Calculated properties

Within r2SCAN+D3(BJ)-ATM, the point defect Se_S in BaCuAsS4 (I-4) (with 6.25% selenium) is found to have a calculated widest gap near the Fermi level of 1.258 eV and a calculated gap between filled and empty levels of 1.258 eV.

Within DFT-PBEsol, the neutral point defect v_Nb in Cu3NbS3Se (R3m) (periodic cell with 32 atoms) is found to have a net spin moment of the cell of 1 μB and a largest spin moment on one atom of 0.110 μB.

The neutral point defect v_P (site 5 of 5) in In7P5Sb2 (R3m) (supercell size: 42 atoms, reference: pure elements) was studied in MACE-MPA-0 (machine-learned potential), where its defect formation energy equals 1.37 eV.

Within DFT (r2SCAN), the point defect N_Se (site 2 of 2) in W3Se2Te4 (P3m1) (1 in every 8 substituted) (remark: doubtful: it includes the strain energy of another functional's geometry) is found to have a substitution energy of 1.52 eV.

TaNb4Cu4Si4 (I4/m) was studied in HSE12s, where its density of states within about 0.4 eV of the Fermi level equals 0.243 states/eV per atom.

Within HISS, the point defect Li_Cu in Au3Cu2 (I4/mmm) (1 in every 10 substituted) is found to have a density of states within about 0.4 eV of the Fermi level of 0.193 states/eV per atom.

The neutral point defect As_Sb in ordered InAs0.75Sb0.25 (I-42m) (periodic cell with 32 atoms) was studied in WC, where its calculated gap between filled and empty levels equals 0.000 eV.

Within MACE-MPA-0+D3(BJ) (machine-learned potential), the neutral point defect Sc_In (site 2 of 2) in ScIn3Al4N8 (C2) (supercell size: 32 atoms, reference: pure elements) is found to have a defect formation energy of -3.24 eV.

A nanosheet of 14H polytype of PbI2 (4 ML) was studied in r2SCAN+rVV10, where its calculated smallest direct gap equals 2.652 eV. When PbI2 (R-3m) is measured, the band gap is 2.98 eV (film, 1 layer, scanning tunnelling spectroscopy).

Within LAK, the (110) facet of K2Se5 (C2/m) (thickness t = 12.3 Å) is found to have an ionization potential of 3.65 eV.

NbVMoAl (Ama2) was studied in BEEF-vdW, where its energy of formation equals -0.17 eV per atom.

The (100) facet of LaCo2P2 (P4/nmm) (thickness t = 6.0 Å) was studied in PBEsol+DMFT, where its largest lasting moment of a d shell in the paramagnet equals 0.554 μB, its largest instantaneous moment of a d shell equals 1.516 μB and its mass enhancement of the quasiparticles equals 1.532.

Sr2Mg6Zn3 (P-62m) was studied in DFT (r2SCAN), where its lattice constant a equals 8.579 Å, its lattice constant c equals 4.445 Å, its density equals 3.031 g/cm³, its mean distance to the nearest neighbour equals 2.872 Å and its shortest distance between two atoms equals 2.708 Å.

The (10-10) facet of NiAs-type BaO (P63/mmc) (thickness t = 16.2 Å) was studied in HISS, where its calculated band gap equals 2.19 eV. As measured, bulk BaO (Fm-3m) has a band gap of 3.95 eV.

The point defect Ag_Cu in CuAsO4 (I-4) (1 in every 4 substituted) was studied in vdW-DF-cx (remark: doubtful: it includes the strain energy of another functional's geometry), where its substitution energy equals 0.86 eV.

The point defect Pb_P (next to 2 P) in HgP2 (P43212) (1 in every 32 substituted) was studied in DFT (r2SCAN), where its lattice constant a equals 5.316 Å, its lattice constant c equals 19.88 Å, its mean distance from the doped site to its 2 nearest neighbours equals 2.634 Å and its change in volume per atom equals 1.573 %.

Within DFT (r2SCAN), the neutral point defect v_Ni in Ba2NiO4 (I4/mmm) (periodic cell with 35 atoms) is found to have a density of states within about 0.4 eV of the Fermi level of 0.682 states/eV per atom, a spin polarisation near the Fermi level of -37.06 %, a net spin moment of the cell of 3.987 μB and a largest spin moment on one atom of 0.766 μB.

Within DFT (r2SCAN), the (110) surface of La8AuZn2 (C2/m) (10.0 Å film) is found to have a work function of 2.80 eV.

The point defect N_O in SrRu2O6 (P-31m) (1 in every 18 substituted) was studied in hybrid DFT (HSE06) (remark: doubtful: it includes the strain energy of another functional's geometry), where its substitution energy equals 3.47 eV.

Within DFT-PBEsol, Ni substituting for In in thortveitite-type In2Ge2O7 (C2/m) (1 in 6) (remark: doubtful) is found to have a substitution energy of 3.19 eV.

Within r2SCAN+SOC, the (110) facet of TiRh2Al3 (P4/mmm) (thickness t = 8.3 Å) is found to have a work function of 4.52 eV.

The (100) facet of BaAg2InSe4 (I-42m) (thickness t = 7.2 Å) was studied in r2SCAN+D3(BJ)-ATM+SOC, where its work function equals 5.89 eV.

RbSr2BiO5 (Immm) was studied in DFT (r2SCAN), where its volume equals 17.2 Å³ per atom.

N substituting for B in AlB2-type PuB2 (P6/mmm) (1 in 24) was studied in DFT (r2SCAN) (remark: not the ground state; doubtful: the cells may be in different spin or electronic states, so their differences needn't come from the stated change), where its density of states within about 0.4 eV of the Fermi level equals 0.784 states/eV per atom, its spin polarisation near the Fermi level equals 56.24 %, its net spin moment of the cell equals 47.87 μB and its largest spin moment on one atom equals 4.177 μB.